First-principles data

- MnCl(OH)(H$_{2}$O)$_{4}$⁺ (aq), octahedral, quintet: ωB97M-V/SMD//B3LYP-D4 with no outer waters Wiberg bond order from Mn to Cl 0.49, Wiberg bond order from Mn to hydroxide 0.70, Wiberg bond order from Mn to water 0.21
- Ti (space group P63/mmc), Mo on Ti's site: DFT-r2SCAN magnetic moment of Mo 0.0 μB, relaxation volume -2.3 Å³, shortest Mo-Ti distance 2.71 Å
- a-InGaZnO (In:Ga:Zn = 3:1:1), O atom (neighbours Ga at 1.87 Å (which has 3 O), In at 2.07 Å (4 O), In at 2.17 Å (5 O); 2.15 Å from the defect) at an O vacancy (charge +1; the missing O was bonded to 2 In and 1 Ga; nearest metals Ga at 1.9 Å, In at 2.2 Å, In at 2.6 Å, In at 3.5 Å and In at 3.7 Å): LAK on r2SCAN geometries (remark: not checked against measurements; a learned potential made the glass; it may ionize in a larger cell; this form is never the stable one in HSE06) isotropic ¹⁷O hyperfine coupling -112 MHz, principal ¹⁷O hyperfine value (smallest in size) -105 MHz, principal ¹⁷O hyperfine value (middle in size) -105 MHz, principal ¹⁷O hyperfine value (largest in size) -125 MHz
- product complex for the gas-phase ligand-exchange reaction InF3 + Al(CH3)2Cl → InClF2 + Al(CH3)2F, spin singlet: ωB97M-V//ωB97X-D3(BJ) (remark: not checked against measurements) enthalpy at 298 K relative to the separated reactants -272.1 kJ/mol
- monoclinic ZrO$_{2}$(001) ALD starting surface with 7.5 bridging hydroxyls (OH) per nm², reaction O-H* + Hf(NMe2)4 → O-Hf(NMe2)3* + HNMe2 (first ligand exchange), 1.07 nm² cell: ωB97M-V//r2SCAN+rVV10 (remark: r2SCAN+rVV10 missed its lab check on barriers; no saddle was found; the barrier from the intact adsorbed state is unknown) overall barrier (largest rise from any state to a later one, desorption included) 0.65 eV
- clean Si(111)-2×2 with adatoms, band of the Si-Si stretch of SiH3 bonded to Si (mixed with the motion of the slab's own bonds; one mode per cell) at the reacting site after the step SiH4(g) → SiH3* + H* (at an adatom and the nearest rest atom (bare Si and bare Si)), 1.5 nm² cell: r2SCAN+rVV10 (remark: the product may have lower forms) mean length of the stretching bonds 2.343 Å, Cartesian force constant between the bond's two atoms (along the bond) 8.8 eV/Å², share of the named motion in the band 76 %
- rutile TiO$_{2}$ with 1 Ti replaced by Nd and 1 by Ta in a supercell of 8 formula units, lowest arrangement found, stress-free, space group P1, the ideal rutile cell's axes a ≤ b: DFT (LDA) (remark: the same calculation in r2SCAN+rVV10 missed its lab check; functionals give different forms of the rutile cell; the cell is polar, so this may be a frozen ferroelectric's response; undoped rutile TiO2 comes out much too soft) soft-mode frequency along a 30 cm-1, soft-mode frequency along b 30 cm-1, soft-mode frequency along c 30 cm-1, soft-mode share of the ionic permittivity along a 0.25, soft-mode share of the ionic permittivity along b 0.43, soft-mode share of the ionic permittivity along c 0.24
- polar orthorhombic ZrO$_{2}$ (space group 29) with cation-site Lu at 12.5% and compensating O vacancies on 3.12% of the O sublattice, stress-free, one quasi-random Zr28Lu4O62 cell, lowest unconstrained path found for polarization reversal in 32 formula units: DFT-r2SCAN (remark: not checked against measurements) switching barrier 6.5 meV per formula unit
- clean (0001) surface of ruthenium, reaction CoCp(CO)2 → C7H4CoO2* + H* (by C-H scission; CoCp(CO)2 = dicarbonyl(cyclopentadienyl)cobalt) at a full inhibitor layer of (dimethylamino)trimethylsilane (bound by SiMe3(NMe2) → SiC5H14N* + ½ H2; 1.9 per nm²), 1.57 nm² cell: r2SCAN+rVV10 (remark: not checked against measurements; the inhibitors move aside, over an unknown barrier) reaction energy (from the separated reactants to the adsorbed products) -2.04 eV
- alpha-quartz SiO$_{2}$ (space group #154), (V$_{O}$ + Sn$_{Si}$) complex, net spin 1 μB at charge +1 and 0 μB at charge 0: r2SCAN + one-dimensional multiphonon theory with HSE06 coupling (remark: one charge is never the lowest (negative U); one vibration describes it poorly; from an extrapolated curve; near or past the s-wave limit, so it only shows fast capture; such values missed their lab check badly, and real capture can be far faster) direct multiphonon capture cross-section at 300 K (hole capture at charge 0) 3.8e-17 cm²
- 4H-SiC (space group P63mc), interstitial Pt: DD-RSH-CAM (remark: a lower state may be missing; spin-orbit coupling matters here, and is left out; less sure for a partly filled d or f shell; this method missed its lab check) transition level above valence band (+2/+1) 0.82 eV, transition level below conduction band (+2/+1) 2.52 eV, transition level above valence band (+1/0) 1.13 eV, transition level below conduction band (+1/0) 2.21 eV
- gas-phase dissociation WOCl4(OMe2)⁻ → WOCl3(OMe2)⁻ + Cl: ωB97M-V//ωB97X-D3(BJ) (remark: not checked against measurements; far from the other functionals; a ground state's spin is unsure) dissociation energy at 0 K 4.20 eV
- OH-terminated amorphous InGaZnO$_{4}$ (6.9 OH/nm²), reaction O-AlMe2* + H2O → O-AlMe(OH)* + CH4 (co-reactant's ligand exchange; following O-H* + AlMe3 → O-AlMe2* + CH4; the grafted Al is bonded to one O and one OH of the surface), 1.16 nm² cell: transition-state theory on r2SCAN+rVV10 (remark: this method missed its lab check on barriers; one patch of a glass that a learned potential made; other bonds change too; the barrier may be largely the molecule's release from another site) log10 of the rate constant of crossing the barrier in s⁻¹ (from the adsorbed state, 400 °C) 7.0
- slab model of the monoclinic HfO$_{2}$ (-101) surface (P21/c, free-standing, 7 cation layers), bare: r2SCAN+rVV10 (remark: not checked against measurements) spacing between cation layers 1 and 2 (counted from the surface, mean of both faces) 1.784 Å, spacing between cation layers 2 and 3 (counted from the surface, mean of both faces) 1.945 Å, spacing between cation layers 3 and 4 (counted from the surface, mean of both faces) 1.973 Å
- gas-phase reaction Sb(NMe2)3 + NH3 → Sb(NH2)(NMe2)2 + HNMe2: transition-state theory on r2SCAN-D4//PBE0-D3(BJ) (remark: not checked against measurements; the barrier from the reactants' complex may be much higher) log10 of the rate per molecule in s⁻¹ under 100 Pa of the co-reactant (200 °C) -4.6, log10 of the rate per molecule in s⁻¹ under 100 Pa of the co-reactant (300 °C) -3.4, log10 of the rate per molecule in s⁻¹ under 100 Pa of the co-reactant (400 °C) -2.5
- gaseous AlCl2(OH2)⁻, singlet, in loosely held pieces, anion of: aquadichloroaluminium: ωB97X-D3(BJ) zero-point energy 0.716 eV, lowest harmonic wavenumber 20 cm-1, highest harmonic wavenumber 3819 cm-1
- polar dissociation of an isolated CrO$_{2}$ molecule to CrO⁺ and O⁻ by electron impact: ωB97M-V//ωB97X-D3(BJ) (remark: not checked against measurements; unsure, as CCSD(T) disagrees) thermochemical threshold energy at 0 K 11.60 eV
- the reaction BO* → B* + O* on Al-terminated RuAl(100): harmonic transition-state theory on r2SCAN+rVV10//rev-vdW-DF2 (remark: the same calculation in rev-vdW-DF2 missed its lab check on barriers) log10 of the forward rate constant in s⁻¹ (200 °C) -10.0, log10 of the forward rate constant in s⁻¹ (300 °C) -6.1, log10 of the forward rate constant in s⁻¹ (400 °C) -3.3, log10 of the backward rate constant in s⁻¹ (300 °C, per site at unit coverages) 9.7
- surface step Ti(C$_{2}$H$_{5}$)(CH$_{3}$)Cl$_{2}$* + H* → Ti(CH$_{3}$)Cl$_{2}$* + C$_{2}$H$_{6}$* on γ-TiAl(110) terminated by Al: rev-vdW-DF2 (remark: this method puts whole depositions too far uphill) reaction energy (each species adsorbed separately) 0.17 eV
- gas-phase formation of SiBr$_{3}$Cl and Al(CH$_{3}$)$_{2}$Br from SiBr$_{4}$ and Al(CH$_{3}$)$_{2}$Cl via ligand exchange: ωB97X-D3(BJ) reaction entropy at 298 K and 1 bar 12.0 J/(mol K), zero-point contribution to the reaction enthalpy 0.6 kJ/mol
- amorphous In-Ga-Zn oxide (In:Ga:Zn = 4:2:3), O atom (bonded to 1 In and 2 Ga; 3.27 Å from the defect) at an O vacancy (charge 0; the missing O was bonded to 1 In, 1 Ga and 1 Zn; nearest metals Ga at 1.5 Å, Zn at 1.6 Å, In at 2.1 Å, In at 3.2 Å and In at 3.4 Å): DFT-r2SCAN (remark: such values missed their lab check; a learned potential made the glass) quadrupole coupling C_Q of ¹⁷O -4.92 MHz, field-gradient asymmetry η 0.72
- clean (110) surface of tungsten, HfI4 adsorbed on a full inhibitor layer of acetic acid (bound by AcOH → C2H3O2* + ½ H2; 7.4 per nm²), 1.48 nm² cell, gas at 10 Pa: transition-state theory on rev-vdW-DF2//r2SCAN+rVV10 (remark: not checked against measurements; with estimated vibrations) log10 of the equilibrium fractional coverage by the intact molecule, ignoring reactions (250 °C) -10.7
- a-Si$_{3}$N$_{4}$ with 4.3 NH$_{2}$/nm² and 4.3 NH/nm², reaction [CH3O3S]* + Hf(NMe2)4 → NMe2* + [CH3O3S]Hf(NMe2)3 (Hf(NMe2)4 = tetrakis(dimethylamido)hafnium) at a full inhibitor layer of methanesulfonic acid (bound by MeSO3H + NH2* → CH3SO3* + NH3; 3.4 per nm²), 1.16 nm² cell, gas at 10 Pa: transition-state theory on HSE06-D3(BJ)//r2SCAN+rVV10 (remark: not checked against measurements; a higher saddle may lie on the way; an unconfirmed saddle; its edge-sharing tetrahedra may be unusually reactive; one patch of a glass that a learned potential made; the slab has a lower form; with estimated vibrations) log10 of the rate constant of the reaction from the adsorbed state in s⁻¹ (250 °C) -24.1
- D022 Al$_{3}$V: RPBE lattice constant a 3.796 Å, lattice constant c 8.365 Å [experiment: a = 3.78, c = 8.321 Å (diffraction)]